crystal; symmetry; case; functional; result; measured
rubidium magnesium chromium fluoride (Rb2MgCrF6); No. 123; -; r2SCAN+U; "volumetric mass density 4.22 g cm⁻³; energy relative to the most stable decomposition products 38 meV per atom"; -
SnK2Sb2Te6; No. 162; -; r²SCAN; heat of formation -0.47 eV atom⁻¹; -
Rb2PtTe; Cmcm; -; r2SCAN+rVV10; atomic volume 33.7 Å3/atom; -
platinum boride (Pt3B2); No. 194; non-spin-polarized; r²SCAN; heat of formation -0.19 eV atom⁻¹; -
barium cerium nickel oxide (Ba3CeNiO6); No. 167; compare: mixture; LDA against the same mixture; formation energy with respect to competing phases (LDA) 75 meV per atom; -
SrPt2Bi2; P21/m; -; r2SCAN+rVV10; atomic volume 25.2 Å3/atom; -
Ba3Sr15Ni2; R3m; -; r²SCAN; calculated energy gap 0.00 eV; -
iron iridium antimonide (FeIr2Sb2); No. 187; -; PBE; magnetic moment 0.37 μB per atom; -
Li2BeC2O6; No. 146; -; HSE06; calculated E_g (direct) 5.09 eV; -
Mn4AsCl5; P-1; -; r2SCAN+U+rVV10; magnetic moment 0.00 μB per atom; -
Ba2FeMoO6; I4/mmm; -; r2SCAN+U; heat of formation -2.55 eV atom⁻¹; -
W5Os3B2C5; R3m; -; r²SCAN; magnetic moment 0.00 μB per atom; -
lanthanum platinum silicide (LaPt2Si); No. 63; -; r²SCAN; atomic volume 20.0 Å3/atom; -
cobalt vanadium oxide (Co2VO6); No. 136; double counting: following, kelvin: 600; PBEsol+DMFT at 600 K, paramagnetic; "band gap of the paramagnetic state from DMFT 0.0 eV; mass renormalisation factor within DMFT 1.6; γ_DMFT per f.u. 24.4 mJ/(mol K²); max. long-lived local moment m_z (DMFT, PM phase) 0.4 μB; maximum DMFT instantaneous local moment √⟨m_z²⟩ 1.41 μB"; -
Ba8Ni; P-6m2; -; r²SCAN; calculated energy gap 0.00 eV; -
MoCrH2Cl4; No. 83; -; r2SCAN+U; heat of formation -0.71 eV atom⁻¹; -
strontium silver arsenide (SrAgAs); No. 194; -; HSE06; calculated E_g (direct) 0.36 eV; -
NdRu2B2; Fddd; no spin; PBE; "volumetric mass density 8.18 g cm⁻³; Fermi-level density of states 0.44 per eV per atom"; -
tin(II) bromide; No. 20; -; HSE06; calculated E_g (direct) 2.70 eV; SnBr2 (Pnma): band gap = 3.4 eV (powder, 300 K, diffuse reflectance)
sodium chromium oxide (Na3Cr5O8); No. 166; -; r2SCAN+U; energy relative to the most stable decomposition products 33 meV per atom; -
schreibersite (NiFe2P); -; -; PBE; "volumetric mass density 7.57 g cm⁻³; E_coh per atom 4.91 eV atom⁻¹; Fermi-level density of states 0.72 per eV per atom"; -
titanium phosphide (Ti4P7); No. 6; -; r²SCAN; "volumetric mass density 4.10 g cm⁻³; energy relative to the most stable decomposition products 99 meV per atom; E_coh per atom 4.72 eV atom⁻¹; Fermi-level density of states 0.34 per eV per atom"; -
W4GeTe; No. 51; -; PBE; "volumetric mass density 13.50 g cm⁻³; energy relative to the most stable decomposition products 226 meV per atom; E_coh per atom 6.43 eV atom⁻¹; Fermi-level density of states 0.40 per eV per atom"; -
sodium manganese telluride (Na6MnTe4); No. 186; double counting: following, kelvin: 600; PBEsol+DMFT at 600 K; relative spectral weight of the magnetic ions at the poorer edge of that gap 1 %; -
Ce2LaI2Br5; No. 139; -; r2SCAN+U; "shear modulus μ 15 GPa; Young's modulus E 40 GPa"; -
Li2Ni3F8; P63mc; -; r2SCAN+U; calculated energy gap 5.02 eV; -
MgZr2N2Cl4; P-3m1; -; HSE06; calculated energy gap 2.84 eV; -
Sc3Co; Cmcm; -; PBEsol; "volumetric mass density 4.13 g cm⁻³; Fermi-level density of states 1.30 per eV per atom"; -
sodium scandium cobalt hydride (NaScCoH5); No. 129; -; HSE06; calculated E_g (direct) 1.26 eV; -
magnesium iron indium sulfide (MgFeInS4); No. 74; -; r²SCAN; calculated E_g (direct) 0.42 eV; -
rubidium thallium aluminum fluoride (RbTl2AlF6); No. 225; -; r2SCAN0; "calculated E_g (direct) 6.93 eV; volumetric mass density 6.13 g cm⁻³; energy relative to the most stable decomposition products 26 meV per atom"; -
cubic double perovskite barium zinc tungstate; -; -; DD-r2SCANH with spin-orbit coupling; calculated energy gap 5.30 eV; -